PBE+U run on Cs2CuMnF6 (R3m) finished: net magnetic moment = 0.10 μB per atom
rVV10+U run on BiAsCr2O6 (No. 146) finished: net magnetic moment = 0.60 μB per atom
r2SCAN+rVV10 run on In2FeF4 (I4/mmm) finished: net magnetic moment = 0.57 μB per atom
PW91 run on Zn8Mn4La (No. 139), lattice parameters set to LaMn4Al8 values finished: net magnetic moment = 0.82 μB per atom
rVV10 run on PVO4 (No. 65), +2.4% biaxial strain parallel to (001) finished: net magnetic moment = 0.00 μB per atom
PBE+U run on Co3FeSe8 (No. 148) finished: net magnetic moment = 0.41 μB per atom
AM05 run on MnTiBa2Sb4 (No. 119) (remark: doubtful) finished: net magnetic moment = 0.38 μB per atom
PBEsol run on NiH2O2, 2D sheet finished: net magnetic moment = 0.40 μB per atom
PBE run on Sr3MgNi14 (R3m) finished: net magnetic moment = 0.28 μB per atom
r²SCAN run on LiMnAs (P4/nmm), +2% uniaxial strain along [110] finished: net magnetic moment = 0.77 μB per atom
PBEsol0 run on chromous bromide (CrBr2) (No. 12), at 3 gigapascals (remark: not the ground state) finished: net magnetic moment = 1.33 μB per atom
PBE+U run on Mg6MnCoO8 (P4/mmm) finished: net magnetic moment = 0.12 μB per atom
PBE run on CoMo (No. 166), +1.5% biaxial strain parallel to (0001) finished: net magnetic moment = 0.00 μB per atom
PBEsol run on AuInV4Se8 (F-43m) finished: net magnetic moment = 0.56 μB per atom
PBE+U run on NiLi2Na4O4 (No. 11) finished: net magnetic moment = 0.18 μB per atom
LDA run on VHfS4, 2D sheet, in-plane uniaxial ε = +1.6%, ⊥ shortest lattice translation, other dimensions kept constant finished: net magnetic moment = 0.15 μB per atom
HSE06 run on CoAl2O4 (Fd-3m), +3.6% biaxial strain in the (001) plane, other dimensions held finished: net magnetic moment = 0.00 μB per atom
LDA run on CrLaGe3 (No. 194) finished: net magnetic moment = 0.25 μB per atom [experimental value: saturation moment per atom 0.24 μB (hexagonal, magnetization)]
PBEsol run on CuAuCo (No. 156), at 5 gigapascals finished: net magnetic moment = 0.00 μB per atom
PBE+U run on Co3FeGdC (No. 191) finished: net magnetic moment = 0.52 μB per atom
rev-vdW-DF2 run on CoNiN2Cl2 (No. 38) (remark: not the ground state) finished: net magnetic moment = 0.10 μB per atom
PBE+D3(BJ) run on VMoS2Te2 (No. 187) finished: net magnetic moment = 0.16 μB per atom
r²SCAN run on MnNbB (No. 69) finished: net magnetic moment = 0.73 μB per atom
WC run on Pd6PtCo7 (No. 123) finished: net magnetic moment = 1.11 μB per atom